r2SCAN+U ΔSCF, scaled to measurement gives Sr2Cs3Cl7 (I4/mmm, No. 139) (remark: in a strongly distorted host) an est. first 4f-to-5d transition energy of Ce(III) in absorption of 3.66 eV. PBEsol ΔSCF, scaled to measurement gives Sc4Sr3O9 (R3, No. 146) (site: Sr1) an est. first 4f-to-5d transition energy of Ce(III) in absorption of 2.62 eV. r2SCAN+U ΔSCF, scaled to measurement gives BaLi2Te2 (P-3m1, No. 164) an est. first 4f-to-5d transition energy of Ce(III) in absorption of 2.80 eV. r2SCAN+U ΔSCF, scaled to measurement gives LuO2H (R-3m, No. 166) an est. first 4f-to-5d transition energy of Ce(III) in absorption of 2.75 eV. r2SCAN+U ΔSCF, scaled to measurement predicts that Sr3GeO5 (I4cm, No. 108) has an est. first 4f-to-5d transition energy of Ce(III) in absorption of 2.77 eV. PBEsol ΔSCF, scaled to measurement gives Lu2Si2O7 (C2/m, No. 12) an est. first 4f-to-5d transition energy of Ce(III) in absorption of 3.54 eV. PBEsol ΔSCF, scaled to measurement gives Sr7ZrSi6O21 (R-3) an est. first 4f-to-5d transition energy of Ce(III) in absorption of 3.90 eV. r2SCAN+U ΔSCF, scaled to measurement predicts that 6H-Ta2Ba4O9 (P6_3/m, No. 176) has an est. first 4f-to-5d transition energy of Ce(III) in absorption of 3.22 eV.